Experiment gives TiS2 (P-3m1) a volume of 18.96 Å³/atom (diffraction). When 1T-TiS₂ is calculated with r²SCAN+D3(BJ), the V/N is 19.0 Å³ per atom.
When CaLa₂Ni₂ (Cmmm) is calculated with GGA-PBEsol, the V/N is 25.4 Å³ per atom.
When TlCdCrCl6 (P312) is calculated with HSE, the V/N is 29.5 Å³ per atom.
We ran rev-vdW-DF2 on OsHBr₄Cl₂ (P1̄) and found that its V/N is 25.3 Å³ per atom.
When Ti₃MoRh₂ (P4/mmm) is calculated with SevenNet-0 (machine-learned potential), the V/N is 15.4 Å³ per atom.
Experimentally, LaGa2 (P6/mmm) has a volume of 23.72 Å³/atom (293 K, diffraction). When LaGa₂ (P6/mmm) is calculated with BEEF-vdW, the V/N is 24.3 Å³ per atom.
We ran GGA-PBEsol on ZrInN₂ (P4/nmm) and found that its V/N is 12.2 Å³ per atom.
When Sr₂CaIn₂As₄ (C2/m) is calculated with r²SCAN, the V/N is 27.4 Å³ per atom.
We ran r²SCAN on NbTa₆W₂ (Immm) and found that its V/N is 17.5 Å³ per atom.
We ran GGA-PBEsol on Fe₂Co₅Ni₅ (C2/m) and found that its V/N is 10.5 Å³ per atom.
When Lu₃NbO₇ (Cmcm) is calculated with HSE, the V/N is 12.6 Å³ per atom.
We ran PET-MAD-S 1.6 (machine-learned potential) on BaCuSn (C2/m) and found that its V/N is 29.8 Å³ per atom.
In experiments on AgAlTe2 (I-42d), the volume is 29.31 Å³/atom (diffraction). When AgAlTe₂ (P2₁/c) is calculated with HSE, the V/N is 30.4 Å³ per atom.
When La₂TeS₂ (Fddd) is calculated with HSE, the V/N is 34.7 Å³ per atom.
In the lab, TiAl2 (Cmmm) shows a volume of 16.09 Å³/atom (diffraction). When TiAl₂ (Pmmn) is calculated with GGA-PBEsol, the V/N is 16.3 Å³ per atom.
We ran HISS on MnRuNiGa (F-43m) and found that its V/N is 13.0 Å³ per atom.
When Li₈SrCaBi₄ (P2/m) is calculated with MACE-MPA-0 (machine-learned potential), the V/N is 23.8 Å³ per atom.
When WNbV₂C₃ (Cm) is calculated with MACE-MPA-0 (machine-learned potential), the V/N is 11.0 Å³ per atom.
We ran HSE on Sn₃CuAg₂ (R3̄c) and found that its V/N is 21.9 Å³ per atom.
When Au₂AgIn (I4̄m2) is calculated with GGA-PBEsol, the V/N is 17.8 Å³ per atom.
When Hf₄Ti₂Si₃Ge (Amm2) is calculated with optB88-vdW, the V/N is 17.5 Å³ per atom.
When In₅N₂AsSb₂ (Cm) is calculated with PET-MAD-S 1.6 (machine-learned potential), the V/N is 24.4 Å³ per atom.
When Sr₄Nb₃SbO₁₄ (Cm) is calculated with GGA-PBEsol, the V/N is 13.9 Å³ per atom.
We ran r²SCAN+SOC on Ti₄InGa (C2/m) and found that its V/N is 17.2 Å³ per atom.
When TiCrAlC (P6̄m2) is calculated with r²SCAN+rVV10, the V/N is 12.2 Å³ per atom.
We ran GGA-PBEsol on RbUAuSe₃ (Cmcm) and found that its V/N is 27.3 Å³ per atom.
We ran GGA-PBEsol on RuCo₄In₂Ga (I4mm) and found that its V/N is 13.2 Å³ per atom.
Experiment gives Cu3SbS4 (I-42m) a volume of 19.49 Å³/atom (diffraction). We ran GGA-PBEsol on Cu3SbS4 (Fmm2) and found that its V/N is 19.0 Å³ per atom.
We ran r²SCAN+rVV10 on CsCuF₃ (P4/mbm) and found that its V/N is 15.7 Å³ per atom.
When Zn5CdSnO8 (Immm) is calculated with HSE, the V/N is 11.3 Å³ per atom.
We ran rVV10 on Ti₄MoWSe₂Te₁₀ (Cm) and found that its V/N is 26.8 Å³ per atom.
We ran r²SCAN on Hf₃Ti₃Al₂ (Pmm2) and found that its V/N is 18.6 Å³ per atom.